Al8C3N4 in R-3m, rhombohedral; PBE; density 3.04 g/cm³; energy above competing phases 102 meV/atom; cohesive energy 5.48 eV/atom; states at Fermi level 0.10 per eV per atom; vs lab value: density = 3.05 g/cm³
MgP2O4F4 in I-4, tetragonal; r2SCAN+rVV10; volume 17.8 Å³ per atom
triclinic CuWO4 in P-1; r2SCAN+rVV10; volume 10.9 Å³ per atom; vs lab value: volume = 11.10 Å³/atom (diffraction)
Ce3PbB in Pm-3m, cubic; r2SCAN; largest atomic moment 0.82 μB; magnetisation 0.25 T; size of the spin polarisation at Fermi level 66 %; lead of parallel spins over the best other order 9 meV per magnetic atom
CsInI3 in Pnma, orthorhombic; r2SCAN+rVV10 (remark: the crystal is unstable); energy to give off solid I 0.75 eV per atom
Tl6ThI10 in P-1, triclinic; r2SCAN+rVV10; volume 41.5 Å³ per atom
FeGaReO6 in P-421m, tetragonal; r2SCAN+rVV10; largest atomic moment 3.72 μB; magnetisation 0.00 T; lead of parallel spins over the best other order -115 meV per magnetic atom
MgFeNi2Sb2 in I-42d, tetragonal; r2SCAN; volume 17.3 Å³ per atom